Calculations on monoclinic Ca₂Si₃ (C2/m) with DFT-PBEsol (remark: doubtful) yield an average DOS within approximately ±0.2 eV of the Fermi level of 0.434 states/eV per atom.

Calculations on monoclinic SrCu₂Sn₂ (C2/m) with DFT (r2SCAN) yield an average DOS within approximately ±0.2 eV of the Fermi level of 0.383 states/eV per atom.

With DFT (r2SCAN), we obtain for trigonal Ni₂Ga₂Sn (P3̄m1) ((0001)-plane biaxial strain: -3%) an average DOS within approximately ±0.2 eV of the Fermi level of 0.244 states/eV per atom, an elastic strain energy of 18.81 meV atom⁻¹ and a mean in-plane stress (negative in compression) of -6.721 GPa.

With SCAN, we obtain for tetragonal TiAu (P4/mmm) (remark: doubtful: it relaxed to a cell whose proportions differ from the given one's by over 8%) an average DOS within approximately ±0.2 eV of the Fermi level of 1.310 states/eV per atom, an average band velocity magnitude at EF of 4.022 10⁵ m/s, a polarization-averaged intraband plasma energy of 6.607 eV, a free-carrier plasma energy in the ab plane of 6.909 eV, a Drude plasma energy ħω_p along the c axis of 5.958 eV and a directionally averaged resistivity–mean free path product of 5.655 10⁻¹⁶ Ω m².

Calculations on 4H-Ag ((0001)-plane biaxial strain: +1%) with TPSS yield an average DOS within approximately ±0.2 eV of the Fermi level of 0.278 states/eV per atom and an average band velocity magnitude at EF of 13.53 10⁵ m/s.

With DFT-PBEsol, we obtain for Fe3Ge (Pm-3m) (-3% uniaxial strain along [111]) an average DOS within approximately ±0.2 eV of the Fermi level of 0.813 states/eV per atom, an average band velocity magnitude at EF of 2.233 10⁵ m/s, a spin polarization near the Fermi level of -61.11 %, a maximum spin magnetic moment on a single atom of 2.119 μB, an elastic strain energy of 10.06 meV atom⁻¹ and a uniaxial tensile stress (negative in compression) of -9.379 GPa. Measurements on unstrained Fe3Ge (Pm-3m) find an ordered moment of 2.2 μB (for Fe, by magnetisation measurements).

Calculations on trigonal CdHgMn₂Te₄ (P3m1) (in the CdHgZn₂Te₄ lattice) with DFT-PBEsol yield an average DOS within approximately ±0.2 eV of the Fermi level of 0.316 states/eV per atom, a spin polarization near the Fermi level of -73.62 % and a maximum spin magnetic moment on a single atom of 4.356 μB.

With DFT (r2SCAN), we obtain for orthorhombic ordered W₀.₂₅Mo₀.₇₅C (Pmm2) an average DOS within approximately ±0.2 eV of the Fermi level of 0.186 states/eV per atom.

Calculations on rhombohedral Ti₃Mo₃AgAl (R3) with DFT (r2SCAN) yield an average DOS within approximately ±0.2 eV of the Fermi level of 1.104 states/eV per atom.

With DFT (r2SCAN), we obtain for cubic Nb₆IrAl (Pm3̄) (in the W₆IrAl lattice) an average DOS within approximately ±0.2 eV of the Fermi level of 0.788 states/eV per atom.

Calculations on tetragonal FeCo₂Sb (I4/mmm) with DFT (LDA) yield an average DOS within approximately ±0.2 eV of the Fermi level of 1.261 states/eV per atom, an average band velocity magnitude at EF of 2.167 10⁵ m/s, a spin polarization near the Fermi level of -45.05 % and a maximum spin magnetic moment on a single atom of 2.461 μB.

Calculations on Sc3CuAl3Ge2 (P-62m) with LAK (remark: doubtful) yield an average DOS within approximately ±0.2 eV of the Fermi level of 0.465 states/eV per atom.

Calculations on tetragonal Mg₂Zr₂Li (I4/mmm) with DFT-PBEsol yield an average DOS within approximately ±0.2 eV of the Fermi level of 0.878 states/eV per atom.

Calculations on YPd2As2 (P-3m1) (on the lattice of YCu2As2) with optB88-vdW yield an average DOS within approximately ±0.2 eV of the Fermi level of 0.577 states/eV per atom.

With MS-B86bl, we obtain for tetragonal MgScSi₂ (P4/mmm) (in the MgScGe₂ lattice) an average DOS within approximately ±0.2 eV of the Fermi level of 0.472 states/eV per atom.

With DFT (r2SCAN), we obtain for hexagonal MoAlB₄ (P6/mmm) an average DOS within approximately ±0.2 eV of the Fermi level of 0.368 states/eV per atom, a polarization-averaged intraband plasma energy of 5.828 eV, a free-carrier plasma energy in the ab plane of 5.692 eV, a Drude plasma energy ħω_p along the c axis of 6.091 eV, a directionally averaged resistivity–mean free path product of 9.105 10⁻¹⁶ Ω m² and an ab-plane ρ × λ of 9.266 10⁻¹⁶ Ω m².

Calculations on Mn2N (P63/mmc) (+3.6% biaxial strain in the (0001) plane) with DFT (LDA) yield an average DOS within approximately ±0.2 eV of the Fermi level of 0.768 states/eV per atom.

Calculations on hexagonal Zr₂InN (P6₃/mmc) with hybrid DFT (HSE06) yield an average DOS within approximately ±0.2 eV of the Fermi level of 0.334 states/eV per atom.

With hybrid DFT (HSE06), we obtain for tetragonal BaSc₂O₂ (I4/mmm) an average DOS within approximately ±0.2 eV of the Fermi level of 0.242 states/eV per atom, a polycrystalline shear modulus in the Voigt-Reuss-Hill approximation of 25.28 GPa, a VRH Young's modulus of 63.07 GPa, a C11 of 99.86 GPa, a C12 of 15.68 GPa and a C13 of 22.94 GPa.

With rVV10, we obtain for trigonal ZrPt₂SSe₅ (P3m1) an average DOS within approximately ±0.2 eV of the Fermi level of 0.106 states/eV per atom, a polycrystalline shear modulus in the Voigt-Reuss-Hill approximation of 28.05 GPa, a VRH Young's modulus of 69.70 GPa, a C11 of 138.3 GPa, a C12 of 39.62 GPa and a C13 of 23.26 GPa.

Calculations on AgTi4 (I4/mmm) with WC yield an average DOS within approximately ±0.2 eV of the Fermi level of 1.320 states/eV per atom.

With hybrid DFT (HSE06), we obtain for trigonal PdB (P3̄m1) an average DOS within approximately ±0.2 eV of the Fermi level of 0.069 states/eV per atom.

With AM05, we obtain for orthorhombic TiAgB (Cmcm) ((100)-plane biaxial strain: +1.2%) an average DOS within approximately ±0.2 eV of the Fermi level of 0.444 states/eV per atom.

Calculations on tetragonal Ti₅Ir₄Al (P4/mmm) with hybrid DFT (HSE06) yield an average DOS within approximately ±0.2 eV of the Fermi level of 0.670 states/eV per atom.

Calculations on Ti2Sn (P63/mmc) (+1.5% biaxial strain in the (0001) plane) with DFT (r2SCAN) yield an average DOS within approximately ±0.2 eV of the Fermi level of 0.497 states/eV per atom, an elastic strain energy of 7.733 meV atom⁻¹ and a mean in-plane stress (negative in compression) of 4.357 GPa.

Calculations on rhombohedral NbBTe (R3̄m) with SCAN+rVV10 yield an average DOS within approximately ±0.2 eV of the Fermi level of 0.170 states/eV per atom.

Calculations on orthorhombic Zr₂NbVN₄ (Pmm2) with hybrid DFT (HSE06) yield an average DOS within approximately ±0.2 eV of the Fermi level of 0.299 states/eV per atom.

Calculations on tetragonal ZrTiSi (P4/nmm) with WC yield an average DOS within approximately ±0.2 eV of the Fermi level of 0.879 states/eV per atom.

With optB88-vdW, we obtain for Hf3Zn2In (P4/mmm) (+1% uniaxial strain along [001], other dimensions held) an average DOS within approximately ±0.2 eV of the Fermi level of 0.775 states/eV per atom.

With DFT-PBEsol, we obtain for rhombohedral Sc₂IrNi₃ (R3̄m) an average DOS within approximately ±0.2 eV of the Fermi level of 0.949 states/eV per atom, a polycrystalline shear modulus in the Voigt-Reuss-Hill approximation of 73.54 GPa, a VRH Young's modulus of 194.2 GPa, a C11 of 279.7 GPa, a C12 of 133.4 GPa and a C13 of 121.9 GPa.

With DFT-PBEsol, we obtain for monoclinic EuCu₂Sn₂ (C2/m) an average DOS within approximately ±0.2 eV of the Fermi level of 1.372 states/eV per atom, a spin polarization near the Fermi level of 71.78 % and a maximum spin magnetic moment on a single atom of 6.744 μB.

Calculations on cubic ZrCu₄Al (F4̄3m) with rev-vdW-DF2 yield an average DOS within approximately ±0.2 eV of the Fermi level of 0.624 states/eV per atom.